Simulation summary

With r2SCAN, we obtain for Zn2SSe [R3m, no. 160] a mean electron effective mass of 0.16 m_e.

With BEEF-vdW, we obtain for LiMnAu2 [Fm-3m, no. 225] (up-up-down-down antiferromagnetic order) a net magnetic moment of 0.00 μB/atom.

With r2SCAN, we obtain for niobium tetratelluride [P4/mcc, no. 124] (+2.25% strain along the [001] axis, no transverse cell relaxation) a computed band gap of 0.00 eV. Measurements on unstrained NbTe4 (P4/mcc) find a band gap of 0 eV (metallic, no gap).

Calculations on Ba3Ag2P4 [C2/m, no. 12] with optB88-vdW yield a computed band gap of 0.00 eV.

With MACE-MPA-0 (machine-learned potential), we obtain for Al8As3Sb5 [R3m, no. 160] (ordering with R3m symmetry, 38% of pairs unlike) a formation energy of -0.25 eV/atom.

With LDA, we obtain for V5S4Se6 [P3m1, no. 156] a density of states within about 0.4 eV of the Fermi level of 0.671 states/eV per atom.

Calculations on Lu2Ge2O5 [P-3m1, no. 164] (in the unit cell of Sc2Ge2O5) with PBEsol (remark: doubtful) yield a mean electron effective mass of 0.36 m_e.

Calculations on AlSiO3 [P-31m, no. 162] (+0.5% biaxial strain parallel to (0001)) with PBEsol yield a hole mass (harmonic mean over directions) of 0.818 m_e, an energy relative to the unstrained cell of 0.588 meV/atom and a mean in-plane stress, positive in tension of 2.016 GPa.

With LDA, we obtain for Zr2Fe8SiGe3 [Amm2, no. 38] (spin polarization neglected) (remark: doubtful: it includes the strain energy of another functional's geometry) an energy relative to the ferromagnetic start of -182.1 meV per Fe atom.

Calculations on W2Pt3 [I4/mmm, no. 139] with BEEF-vdW yield a density of states within about 0.2 eV of the Fermi level of 0.834 states/eV per atom.

With HSE06, we obtain for In3GaAs2Sb2 [P3m1] a computed band gap of 0.00 eV.

Calculations on rubidium azide [R-3m, no. 166] with LDA yield a formation energy of -0.36 eV/atom. In the lab, RbN3 (I4/mcm) shows a formation enthalpy of -0.29 kJ/mol.

Calculations on chromium mononitride [P63/mmc, no. 194] with PBEsol yield a volume of 7.8 Å³/atom. When CrN (Fm-3m) is measured, the volume is 8.92 Å³/atom (diffraction).

Calculations on Ru7Cu [Fm-3m, no. 225] with MACE-MPA-0 (machine-learned potential) yield a bulk modulus of 287 GPa.

Calculations on C12H12N2Te2 [P-1, no. 2] (P = 1 GPa) with rVV10 yield a volume of 10.6 Å³/atom. Experimentally, C12H12N2Te2 (P-1) at ambient pressure has a volume of 11.63 Å³/atom (93 K, diffraction).

With HSE06, we obtain for HgCdSeTe [P-4m2, no. 115] a computed smallest direct gap of 0.544 eV.

Calculations on C8H6N2S6 [P21/c, no. 14] (P = 0.5 GPa) with HSE06+D3 yield a volume of 13.5 Å³/atom. Experimentally, C8H6N2S6 (P21/c) at ambient pressure has a volume of 13.60 Å³/atom (150 K, diffraction).

With HSE12, we obtain for Cs3NaPd2H4 [Amm2, no. 38] a computed smallest direct gap of 1.472 eV.

Calculations on Pb2SnSiAs4 [I-4] (on the lattice of Pb2SnSiP4) with r2SCAN yield a computed band gap of 0.22 eV.

Calculations on ilmenite-type zinc metasilicate (-1% biaxial strain parallel to (10-10)) with SG4 yield a mean electron effective mass of 0.35 m_e.

With PBEsol, we obtain for BaZrN2 [P4/nmm, no. 129] (+1.5% strain applied along the [001] axis) a mean electron effective mass of 0.27 m_e.

With PET-OMat-S+D3(BJ) (machine-learned potential), we obtain for IrTeBr [C2/m, no. 12] a volume of 24.2 Å³/atom.

With r2SCAN, we obtain for CsKWBr6 [F-43m, no. 216] (remark: doubtful: a missing or small moment may come from starting with too little spin, or none) a formation energy of -1.30 eV/atom.

Calculations on PbHg4Se2Te3 [I-4m2, no. 119] with r2SCAN yield a volume of 35.2 Å³/atom.